When TaC10N2H10Cl4 (space group C2/m, No. 12) is calculated with r²SCAN+rVV10, the average volume per atom is 12.0 A^3/atom. In the lab, TaC10N2H10Cl4 (C2/m) shows a volume of 12.64 Å³/atom (295 K, diffraction).

We ran r2SCAN on ZnMo2O7 (space group P21, No. 4) and found that its average volume per atom is 15.0 A^3/atom.

We ran r2SCAN on Ba2RuO2Se2 (space group C2/m, No. 12) and found that its average volume per atom is 22.2 A^3/atom.

When Ti2Co5GaB2 (space group P4/mbm) is calculated with r2SCAN, the average volume per atom is 10.4 A^3/atom.

When FrHgF4 (space group C2/c) is calculated with r2SCAN, the average volume per atom is 20.8 A^3/atom.

We ran r2SCAN on IrSi64 (space group R-3m) and found that its average volume per atom is 20.0 A^3/atom.

When Y2Al2Ge2C (space group I4/mmm, No. 139) is calculated with r2SCAN, the average volume per atom is 18.1 A^3/atom.

When Th2Fe2Sn2C (space group C2/m, No. 12) is calculated with r2SCAN, the average volume per atom is 20.8 A^3/atom.